La2Mn3Ir3Ge4 in P2/m, monoclinic, biaxially strained by -0.75% in the (001) plane | GGA-PBEsol | atomic volume 16.7 Å³/atom
HfNi2Si2 in I4/mmm, +2% biaxial strain in the (001) plane | PET-OMAD-S (machine-learned potential) | atomic volume 13.5 Å³/atom
bcc Fe, b.c.c. input cell | EAM (force field) | atomic volume 11.8 Å³/atom [measured: volume = 11.73 Å³/atom (diffraction)]
Ti4W3IrSi8 in Pm, monoclinic | r²SCAN | atomic volume 14.3 Å³/atom
Ge3SiO8 in C2/m, monoclinic | GGA-PBEsol | atomic volume 9.1 Å³/atom
La2Co3 in Cmce, orthorhombic | MACE-MPA-0 (machine-learned potential) | atomic volume 19.2 Å³/atom [measured: volume = 19.59 Å³/atom (diffraction)]
monoclinic Nb6C5, biaxially strained by -2.4% in the (001) plane | GGA-PBEsol | atomic volume 11.5 Å³/atom [measured: unstrained Nb6C5 (C2/m): volume = 12.00 Å³/atom (diffraction)]
LiLaTi2O6 in I-42m, tetragonal | PET-OMAD-S (machine-learned potential) | atomic volume 11.2 Å³/atom
HfTa3C4 in C2/m, monoclinic | r²SCAN | atomic volume 11.4 Å³/atom
NiTe2 in P63/mmc | LDA | atomic volume 22.6 Å³/atom [measured: NiTe2 (P-3m1): volume = 22.94 Å³/atom (diffraction)]
hexagonal ZnS, -2.4% [11-20] uniaxial strain | Stillinger-Weber (force field) | atomic volume 19.6 Å³/atom [measured: unstrained ZnS (P63mc): volume = 19.81 Å³/atom (diffraction)]
Ta4Nb4As3P5 in Pm, monoclinic, +1.6% [100] uniaxial strain | PET-MAD-S 1.6 (machine-learned potential) | atomic volume 16.6 Å³/atom
MnTi2SnO6 in R3, rhombohedral, biaxially strained by +2% in the (0001) plane | CHGNet 0.3.0 (machine-learned potential) | atomic volume 12.1 Å³/atom
PbCdS2 in R-3m | LDA | atomic volume 22.0 Å³/atom
Ti2NbMoAl12 in Pmmm, orthorhombic, biaxially strained by -1% in the (100) plane | PET-OMAD-S (machine-learned potential) | atomic volume 15.2 Å³/atom
InAuO in Cmme, orthorhombic | GGA-PBEsol | atomic volume 19.6 Å³/atom
VN in P4/nmm, at 8 GPa | GGA-PBE | atomic volume 8.5 Å³/atom [measured: VN (Fm-3m) at ambient pressure: volume = 8.82 Å³/atom (293 K, diffraction)]
Sr2HfTiO6 in P4/mmm, tetragonal, 3 GPa | PET-MAD-S 1.6+D3(BJ) (machine-learned potential) | atomic volume 12.6 Å³/atom
Mn2NiAuAs2 in R3m, rhombohedral | GGA-PBE | atomic volume 17.5 Å³/atom
AuAg2In3 in Amm2 | SevenNet-0 (machine-learned potential) | atomic volume 21.5 Å³/atom
GeSnO3 in Amm2, orthorhombic | PET-OMat-S (machine-learned potential) | atomic volume 13.9 Å³/atom
Mg2Sn3O8 in C2/m | rigid-ion Morse (force field) | atomic volume 12.5 Å³/atom
PtPd5Ge2Si in Pm, monoclinic | PET-OMat-S (machine-learned potential) | atomic volume 15.2 Å³/atom
Ru5Rh in Pmm2, +1.5% uniaxial strain along [100] | PET-OMAD-S (machine-learned potential) | atomic volume 13.4 Å³/atom
CaMg2Sb2 in P-3m1, -1.2% biaxial strain in the (10-10) plane | GGA-PBEsol | atomic volume 27.3 Å³/atom [measured: unstrained CaMg2Sb2 (P-3m1): volume = 28.51 Å³/atom (diffraction)]
HfZr3Se8 in P-4m2, tetragonal, 1 GPa | LDA | atomic volume 22.4 Å³/atom
Al2PAs in F-43m, cubic | RPBE | atomic volume 22.7 Å³/atom
GeSi3O8 in P3 | GGA-PBEsol | atomic volume 16.3 Å³/atom
Fe7Pt8Ni in Cmmm, orthorhombic, 4 GPa | EAM (force field) | atomic volume 12.6 Å³/atom
CdHgSe2 in P3m1, +1.2% uniaxial strain along [1-100] | PET-OMAD-S (machine-learned potential) | atomic volume 28.6 Å³/atom
Pt8GeSi7 in Cm, monoclinic, biaxially strained by +0.5% in the (010) plane | GGA-PBEsol | atomic volume 15.3 Å³/atom
NbSiC2 in R3m, +0.75% uniaxial strain along [1-100] | GGA-PBEsol | atomic volume 12.2 Å³/atom